Computed values

Within PBEsol, BaMnSb2 (I4/mmm, No. 139) (uniaxial strain ∥ [110]: -1.5%) is found to have a maximum atom-resolved spin moment of 3.599 μB, a strain energy per atom of 1.484 meV per atom and a stress along the uniaxial loading direction (positive for tension) of -1.067 GPa. In experiments on BaMnSb2 (I4/mmm), the ordered moment is 3.95 μB (for Mn, at 4 K, by neutron diffraction, on a single crystal).

Within r2SCAN, a sheet of CrAsS4 (+2.25% biaxial strain in its plane) (remark: not the ground state) is found to have a maximum atom-resolved spin moment of 3.007 μB, a strain energy per atom of 7.523 meV per atom and an average in-plane stress (tensile positive) of 1.540 N/m.

N4Ta2VZr (Cmmm, No. 65) (3 GPa) was studied in WC (remark: doubtful), where its maximum atom-resolved spin moment equals 0.088 μB.

Within r2SCAN, tapiolite iron(II) tantalate (AFM stacking of FM (001) layers) is found to have a maximum atom-resolved spin moment of 3.664 μB and an energy relative to the ferromagnetically initialized state of 6.07 meV per Fe atom. When FeTa2O6 (P42/mnm) is measured, the ordered moment is 4.08 μB (for Fe).

Mn2InO4 (Fd-3m) was studied in PBE+U, where its maximum atom-resolved spin moment equals 4.370 μB.

Within SCAN, CrMo2N4Nb (P2/m, No. 10) (remark: doubtful) is found to have a maximum atom-resolved spin moment of 0.000 μB.

Within PBE, K2Mn2O3 (P21/c) (-1.5% biaxial strain in the (100) plane) is found to have a maximum atom-resolved spin moment of 4.337 μB, a strain energy per atom of 2.461 meV per atom and an avg. in-plane stress (+ = tension) of -1.492 GPa.

GeNi2Sc3Si2 (Cmcm, No. 63) was studied in PBE, where its maximum atom-resolved spin moment equals 0.000 μB.

LiCrSi2O6 (C2/c) (spins alternating (001) planes) was studied in PBE+U, where its maximum atom-resolved spin moment equals 2.961 μB. In the lab, LiCrSi2O6 (monoclinic pyroxene, low-temperature, P21/c) shows an ordered moment of 2.06 μB (powder, for Cr, neutron diffraction).

F5FeKPt (Imma, No. 74) was studied in r2SCAN, where its maximum atom-resolved spin moment equals 3.710 μB.

rock salt erbium antimonide was studied in WC, where its maximum atom-resolved spin moment equals 2.564 μB. As measured, it has an ordered moment of 7 μB (for Er).

Within HSEsol, a freestanding sheet of CrGeTe3 is found to have a maximum atom-resolved spin moment of 3.265 μB.